Calculated properties

compound; space group; case; method; remark; result; experiment
zinc chromite; Fd-3m; -; r2SCANh; -; ΔH_f -2.4 eV per atom; formation enthalpy = -1554 kJ/mol (298 K)
terbium orthoferrite; Pnma; -; r2SCANh; 4f moments left out; Fe spin moment 3.93 μ_B; ordered moment = 4.8 μB (orthorhombic perovskite, for Fe, neutron diffraction)
indium monobromide; Cmcm; -; r2SCAN; -; static dielectric constant κ 55; static permittivity = 34.7
triiron silicide; Fm-3m; -; PBE; -; "rigidity modulus μ of the isotropic aggregate 97.9 GPa; E (polycrystalline average) 256 GPa; aggregate Poisson's ratio 0.307; single-crystal elastic constant C11 292 GPa; single-crystal elastic constant C12 184 GPa; single-crystal elastic constant C13 184 GPa"; shear modulus = 88 GPa (experimental value quoted from Rausch and Kayser), Young's modulus = 203.07 GPa, C11 = 232 GPa (single crystal, 293 K, ultrasonic), C12 = 156.27 GPa (DO3)
LiFePO4; Pnma; -; HSEsol; in its own antiferromagnetic order; net magnetic moment μ 0.0 μB per atom; saturation moment per atom = 0.6286 μB (orthorhombic olivine, single crystal, in a saturating field, 5 K, pulsed-field magnetization)
C40 tantalum disilicide; -; -; revPBE; -; net magnetic moment μ 0.0 μB per atom; -
Lu5Sn3; P63/mcm; -; r2SCAN; -; cohesive energy (E_c) 4.64 eV per atom; -
CdI2-type titanium(II) chloride; -; -; PBEsol; -; Ti spin moment 0.00 μ_B; -
β-AuTi3; -; -; r2SCAN0; -; mean atomic volume 16 Å3/atom; volume = 16.54 Å³/atom (diffraction)
cubic zinc telluride; -; r2SCAN-D4 optimized structure; r2SCAN; of the electrons alone, at long wavelengths; "n 2.80; birefringence Δn 0.000"; refractive index = 2.99 (cubic, at 633 nm)
galaxite (manganese(II) aluminate); -; -; PBE0; -; "rigidity modulus μ of the isotropic aggregate 85.7 GPa; E (polycrystalline average) 225 GPa; aggregate Poisson's ratio 0.313; single-crystal elastic constant C11 276 GPa; single-crystal elastic constant C12 164 GPa; single-crystal elastic constant C13 164 GPa"; shear modulus = 88.7 GPa (single crystal, Brillouin scattering), C11 = 271.3 GPa (single crystal, Brillouin scattering), C12 = 164.8 GPa (single crystal, Brillouin scattering)
platinum diarsenide; Pa-3; -; PBE; -; lattice parameter a 6.058 Å; a = 5.93 Å (pyrite)
rock-salt indium(II) telluride; -; -; r2SCAN+D4; -; zone-center TO phonon frequency 86.1 1/cm; -
GdPt; Pnma; -; PET-OMATPES (a learned potential that was trained on r2SCAN), at its own relaxed structure and not DFT's; -; mean atomic volume 23 Å3/atom; volume = 22.25 Å³/atom (diffraction)
B1 lanthanum mononitride; -; -; HSE06; -; lattice parameter a 5.285 Å; a = 5.3 Å (NaCl type)
spinel cadmium thioindate; -; -; r2SCAN0; -; calculated bandgap energy 3.4 eV; band gap = 2.21 eV (300 K, indirect, reflectivity)
CdCsGdSe3; Cmcm; -; PBE; -; mean atomic volume 33 Å3/atom; volume = 31.48 Å³/atom (153 K, diffraction)
stannite Cu2CdSnSe4; I-42m; -; HSE06+D3; -; calculated smallest valence-to-conduction band separation at the same k-point 0.77 eV; band gap = 0.9 eV (stannite, 298 K)
hauerite (manganese disulphide); Pa-3; -; B3LYP; -; Mn spin moment 4.42 μ_B; ordered moment = 5 μB (pyrite, for Mn)
vulcanite cupric telluride; -; -; vdW-DF2; -; mean atomic volume 27 Å3/atom; volume = 22.45 Å³/atom (diffraction)
cubic yttrium sesquioxide; -; -; vdW-DF3-opt2; -; ΔH_f -3.8 eV per atom; formation enthalpy = -1905.3 kJ/mol (298 K)
LBO (LBO); -; -; PBE+D3; -; ΔH_f -2.4 eV per atom; formation enthalpy = -1113.7 kcal/mol for Li2B6O10 (polycrystal, 298 K, solution calorimetry)
bismuthinite (bismuth sulphide); Pnma; -; HSE06+D3; -; "lattice parameter a 11.036 Å; unit-cell edge length b 3.932 Å; cell parameter along the c axis 10.888 Å"; a = 11.322 Å (powder X-ray diffraction, on the paper's own axes)
hexaindium heptasulfide; P21/m; -; PBE0; -; calculated bandgap energy 1.6 eV; band gap = 0.93 eV (optical band-edge spectroscopy)
hexagonal perovskite Ba5Nb4O15; -; -; B3LYP; -; calculated bandgap energy 4.5 eV; band gap = 3.91 eV (powder, diffuse reflectance onset)
Cl5Hg7InS6; P-1; -; HSE06; -; mean atomic volume 27 Å3/atom; volume = 25.02 Å³/atom (293 K, diffraction)
alpha-aluminum(III) oxide; -; -; PBE+D3; -; "rigidity modulus μ of the isotropic aggregate 153 GPa; E (polycrystalline average) 378 GPa; aggregate Poisson's ratio 0.236; single-crystal elastic constant C11 464 GPa; single-crystal elastic constant C12 153 GPa; single-crystal elastic constant C13 113 GPa"; shear modulus = 158 GPa (corundum, ceramic, 99.9% pure, 1-6 um grains), Young's modulus = 400 GPa (corundum, ceramic, sintered), Poisson's ratio = 0.22 (ceramic, sintered), C11 = 497.6 GPa (sapphire, single crystal), C12 = 163 GPa (sapphire, single crystal), C13 = 115 GPa (sapphire, 293 K)
B6O; R-3m; -; r2SCAN+D4; -; "lattice parameter a 5.362 Å; cell parameter along the c axis 12.244 Å"; a = 5.367, c = 12.325 Å
Cs2TeI6; Fm-3m; -; r2SCANh; -; lattice parameter a 11.863 Å; a = 11.589 Å (10 K, time-of-flight neutron powder diffraction)
Ge3La5; P63/mcm; -; rVV10; -; La spin moment 0.00 μ_B; -
PbTe3Tl4; I4/mcm; geometry: r2SCAN-rVV10; G0W0 from r2SCAN; -; calculated smallest valence-to-conduction band separation at the same k-point 0.65 eV; band gap = 0.19 eV (tetragonal, single crystal, ellipsometry / UV-vis diffuse reflectance)
tetragonal Br5CsPb2; -; -; HSE06; -; calculated bandgap energy 3.9 eV; optical gap = 3.54 eV (tetragonal layered, powder, solid-state electronic absorption)